Computed values

1. Rb2SiP2 in Ibam, on the lattice of K2SiP2: HSE06 calculated band gap 2.03 eV
2. MnP-type PtGe: r2SCAN (remark: without LO-TO splitting) top zone-centre optical mode 251 cm⁻¹
3. Sm2SbO2 in I4/mmm: r2SCAN calculated band gap 0.00 eV
4. CsLi2BiBr6 in R-3, +1% biaxial strain in the (10-10) plane: r2SCAN calculated lowest direct bandgap 3.865 eV
5. Au3Na2KC6 in C2/m: rSCAN (remark: doubtful: it includes the strain energy of another functional's geometry) E_mix (ref. NaAuC2 and KAuC2, both P4/mmm) 16.71 meV/atom
6. Y2TeS in P6_3/mmc: PBEsol lowest zone-center optical phonon frequency (negative if imaginary) 78.13 cm⁻¹, phonon resistivity ρph perpendicular to c at T = 300 K 19.99 μΩ-cm, phonon-limited resistivity along the c axis at 300 K 50.23 μΩ-cm, λ 0.132, average distance an electron travels between collisions at 300 K 18.39 nm
7. NaKAsH in P3m1: r2SCAN mean atomic volume 24.6 Å³/atom
8. Sr2SiO4 in P2_1/m: r2SCAN (remark: without LO-TO splitting) top zone-centre optical mode 921 cm⁻¹
9. Zn3Cd4S7 in R3m: Stillinger-Weber (force field) (remark: without LO-TO splitting) top zone-centre optical mode 448 cm⁻¹
10. Ru2BaSb2 in I4/mmm: PBEsol mean atomic volume 23.4 Å³/atom
11. HfSe2 in I-42d: TASK calculated lowest direct bandgap 3.075 eV; vs experimental value: HfSe2 (1T, P-3m1): smallest direct gap = 2.02 eV (reflectivity)
12. Zr2V3Cr in R-3m: PBEsol elastic tensor component C33 216.1 GPa, elastic tensor component C44 27.38 GPa, νH 0.416, polycrystalline P-wave velocity 5.394 km s⁻¹, polycrystalline transverse sound velocity 2.049 km s⁻¹, Debye temperature from elastic constants 276.9 K
13. CdPb4S2Se3 in Imm2: mBEEF calculated band gap 1.14 eV
14. PbTlKI4 in Cm: AM05 mean atomic volume 43.9 Å³/atom
15. Cd3MgS2Se2 in R3m, biaxial ε∥ = +1%, (0001) plane: HSE06 lowest zone-center optical phonon frequency (negative if imaginary) 42.97 cm⁻¹
16. Cu3Ni in Cmmm: r2SCAN formation energy from the elements 0.02 eV per atom
17. TiP2S6 in R3: r²SCAN+D3(BJ)-ATM mean atomic volume 22.2 Å³/atom; vs experimental value: TiP2S6 (Fdd2): volume = 24.13 Å³/atom (diffraction)
18. HgZn2SeTe2 in Imm2: PET-MAD-S 1.6+D3(BJ) (machine-learned potential) lowest zone-center optical phonon frequency (negative if imaginary) 31.64 cm⁻¹
19. Pb3As4 in P-43m: PBEsol lowest zone-center optical phonon frequency (negative if imaginary) 38.57 cm⁻¹
20. AlBN2 in Pmn21, at 8 GPa: vdW-DF3-opt1 mean atomic volume 7.8 Å³/atom
21. Zr2TaSi3C6 in P3m1: r2SCAN mean atomic volume 12.9 Å³/atom
22. Zn7SeS5Te in Cm: r²SCAN+D3(BJ)-ATM electron effective mass m* 0.17 m_0
23. V4TaZr3Ge4 in I4mm: r²SCAN+D3(BJ)-ATM DOS within ~0.4 eV of EF 0.440 states/eV per atom
24. NaMg2GaO4 in I-42m: PBEsol (remark: doubtful: it relaxed to a cell whose proportions differ from the given one's by over 8%) electron effective mass m* 0.32 m_0
25. CaIr2O6 in P-31m, on the lattice of BaIr2O6: MS-B86bl DOS within ~0.2 eV of EF 0.591 states/eV per atom, degree of spin polarisation around EF 57.27 %, highest spin moment of any atom 0.570 μ_B
26. In3TlF4 in I4mm: r²SCAN+rVV10 electron effective mass m* 0.32 m_0
27. CdGePSb in I2_12_12_1: PBEsol B0 57 GPa
28. CsClF6 in R-3m: DD-RSH-CAM calculated band gap 6.94 eV
29. NiCoIr2 in C2/m, -0.75% [100] uniaxial strain: HSE06 calculated band gap 0.00 eV
30. AlGa3P2Sb2 in P3m1, in the unit cell of Ga3AlP2As2: WC calculated band gap 0.00 eV
31. Pd3TiSi8 in Pm-3m: HSE06 calculated band gap 0.00 eV
32. Zr3MgN in Pmmm, biaxial ε∥ = -2.4%, (100) plane: r2SCAN mean atomic volume 18.4 Å³/atom